Formula & Symmetry & Case & Method & Remark & Result & lab value \\
\hline
BaPd$_{6}$Sn$_{4}$ & #187 & - & r2SCAN meta-GGA & metallic, and in good metals electrons carry most of the heat & bulk-to-shear modulus ratio 4.53; longitudinal elastic wave velocity (v$_{l}$) 3.87 km/s; transverse acoustic velocity 1.60 km/s; Debye sound velocity v$_{D}$ 1.81 km/s; Θ$_{D}$ 198 K; κ$_{min}$ 0.53 W/m·K & - \\
CaMgAg4Ga2 & R-3m & - & r2SCAN meta-GGA & - & Ag 4d orbital occupancy per atom 9.8; mean energy of the filled silver 4d states measured from the Fermi level -5.38 eV; Ga 4s orbital occupancy per atom 1.5; mean energy of the filled gallium 4s states measured from the Fermi level -6.34 eV; Ga 4p orbital occupancy per atom 3.0; mean energy of the filled gallium 4p states measured from the Fermi level -2.66 eV & - \\
Ag$_{9}$In$_{2}$Bi & #123 & - & r2SCAN meta-GGA & - & interband imaginary permittivity ε″ at 3 eV 6.8; interband imaginary permittivity ε″ at 5 eV 4.1 & - \\
Sc$_{4}$AgZn$_{3}$ & #166 & - & r2SCAN meta-GGA & - & V$_{zz}$(Ag) -0.33 ×10²¹ V/m²; asymmetry parameter η of the Ag EFG tensor 0.00 & - \\
Pd8CuTe2 & Immm & - & r2SCAN meta-GGA & - & mean Pd Bader volume 16.3 Å^3; mean Cu Bader volume 11.8 Å^3; mean Te Bader volume 19.4 Å^3 & - \\
FeCr$_{2}$Te$_{4}$ & #12 & - & r2SCAN meta-GGA & - & mean Fe Bader volume 13.1 Å^3; mean Cr Bader volume 12.4 Å^3; mean Te Bader volume 33.3 Å^3 & - \\
RbRu2(P2O7)2 & P-1 & 99Ru Mössbauer spectrum & r2SCAN meta-GGA & - & average Mössbauer isomer shift (IS) referenced to ruthenium metal -0.52 mm/s & - \\
Sc2HfIr5B2 & P4/mbm & - & r2SCAN meta-GGA & - & B 2p orbital occupancy per atom 2.6; mean energy of the filled boron 2p states measured from the Fermi level -5.43 eV & - \\
CsAmSe$_{2}$ & #166 & - & r²SCAN+rVV10 & - & real part of the dielectric function at 633 nm 6.1; ε″(633 nm) 2.3 & - \\
CrFe$_{11}$Si$_{4}$ & #166 & - & r2SCAN meta-GGA & - & elastic stiffness C11 329 GPa; elastic stiffness C12 127 GPa; elastic stiffness C13 94.3 GPa; elastic stiffness C33 392 GPa; elastic stiffness C44 62.6 GPa; elastic stiffness C14 50.5 GPa & - \\
Hf$_{6}$PtAs$_{2}$ & #189 & - & r2SCAN meta-GGA & - & PDOS(E$_{F}$) of hafnium 5d orbitals per eV per atom of Hf 0.68; PDOS(E$_{F}$) of platinum 5d orbitals per eV per atom of Pt 0.18; PDOS(E$_{F}$) of arsenic 4s orbitals per eV per atom of As 0.008; PDOS(E$_{F}$) of arsenic 4p orbitals per eV per atom of As 0.060 & - \\
Sr$_{2}$CoH$_{5}$ & #107 & - & r2SCAN meta-GGA & - & electron DOS effective mass 3.6 m_0; effective density of states in the conduction band at room temperature 1.7e+20 cm^-3; energy offset of the second conduction band from the first 1.52 eV; hole effective mass 1.9 m_0; density-of-states mass m$_{d}$* for holes 4.0 m_0; effective density of states at the valence band edge at room temperature 2e+20 cm^-3 & - \\
LiSrPdAs2 & I-4m2 & - & r2SCAN meta-GGA & - & real part of the dielectric function at 633 nm 4.4; ε″(633 nm) 11 & - \\
La$_{2}$PtAu$_{2}$ & #12 & - & r2SCAN meta-GGA & metallic, and in good metals electrons carry most of the heat & bulk-to-shear modulus ratio 3.17; longitudinal elastic wave velocity (v$_{l}$) 2.88 km/s; transverse acoustic velocity 1.36 km/s; Debye sound velocity v$_{D}$ 1.53 km/s; Θ$_{D}$ 155 K; κ$_{min}$ 0.36 W/m·K & - \\
EuZrS$_{3}$ & #62 & - & r2SCAN meta-GGA & - & elastic stiffness C44 27.4 GPa; elastic stiffness C55 46.3 GPa; elastic stiffness C66 45.6 GPa & - \\
AuTa$_{2}$S$_{4}$ & #44 & - & r2SCAN meta-GGA & - & interband imaginary permittivity ε″ at 3 eV 6.1; interband imaginary permittivity ε″ at 5 eV 9.0 & - \\
Dy$_{2}$CdGe$_{2}$ & #127 & - & r2SCAN meta-GGA & - & formation enthalpy -0.82 eV atom⁻¹ & - \\
La$_{8}$AuIn$_{2}$ & #12 & - & r2SCAN meta-GGA & - & theoretical bandgap 0.00 eV & - \\
CrAgAu$_{6}$ & #123 & - & r2SCAN meta-GGA & - & mean Cr Bader volume 11.3 Å^3; mean Ag Bader volume 15.3 Å^3; mean Au Bader volume 18.6 Å^3 & - \\
MgNbB$_{4}$ & #191 & - & r2SCAN meta-GGA & - & real part of the dielectric function at 633 nm 0.64; ε″(633 nm) 19 & - \\
CrPd$_{6}$Zn$_{5}$ & #65 & - & r2SCAN meta-GGA & - & resistivity–mean free path product along the worst axis 36.2 ×10⁻¹⁶ Ω m² & - \\
TlCd$_{2}$MnBr$_{8}$ & #2 & - & r²SCAN+U+rVV10 shifted to the HSE06 gap & - & RI (long-wavelength limit) 2.57; optical permittivity ε$_{opt}$ 6.59; refractive index at 589 nm 1.60; long-wavelength Δn 0.820; birefringence Δn at 589 nm 0.695; direct-transition absorption onset at α = 1 × 10⁴ cm⁻¹ 0.84 eV & - \\
BaLa$_{2}$Si$_{6}$ & #191 & - & r2SCAN meta-GGA & - & electronic density of states at the Fermi level N(E$_{F}$) 0.58 per eV per atom & - \\
Ca$_{3}$Ir$_{4}$In$_{7}$ & #12 & - & r2SCAN meta-GGA & - & reflectance at 450 nm 58 %; reflectance at 550 nm 57 %; reflectance at 633 nm 59 %; reflectance at 650 nm 60 % & - \\
ScZn$_{3}$ & #63 & - & r2SCAN meta-GGA & - & average Bader charge of Sc 1.54 e; average Bader charge of Zn -0.51 e & - \\
C$_{7}$H$_{10}$NO$_{5}$P & #2 & - & r²SCAN+rVV10 & - & cell volume per atom 8.8 A^3/atom & volume 9.23 Å³/atom (100 K, diffraction) \\
La$_{3}$Ni & #62 & - & r2SCAN meta-GGA & - & net magnetization 0.00 μ_B/atom & - \\
C$_{6}$H$_{5}$O$_{3}$PSn & #9 & - & r²SCAN+rVV10 shifted to the HSE06 gap & - & direct-transition absorption onset at α = 1 × 10⁴ cm⁻¹ 4.60 eV; theoretical offset of the absorption onset above the band gap 0.03 eV; direct-transition absorption onset at α = 10 × 10⁴ cm⁻¹ 4.87 eV; direct absorption coefficient at 589 nm 0.00 per μm; ideal solar cell efficiency for a 0.5 μm thick absorber with direct absorption only 0.0 % & - \\
CrNi$_{7}$As$_{2}$Te$_{2}$ & #139 & - & r2SCAN meta-GGA & - & cell volume per atom 15.3 A^3/atom & - \\
FeGa2VO6 & C2/c & - & r²SCAN+U shifted to the HSE06 gap & - & theoretical offset of the absorption onset above the band gap 0.19 eV; direct-transition absorption onset at α = 10 × 10⁴ cm⁻¹ 2.69 eV; direct absorption coefficient at 589 nm 0.00 per μm; ideal solar cell efficiency for a 0.5 μm thick absorber with direct absorption only 21.1 % & - \\
KTa3O6(TeO3)2 & Pbcm & - & HSE06 hybrid DFT & - & theoretical bandgap 4.40 eV & - \\
CdNiGa4O8 & R3m & - & r²SCAN+U & - & m$_{e}$* (∥ ab) 0.26 m_0; effective electron mass in the c direction 0.25 m_0 & - \\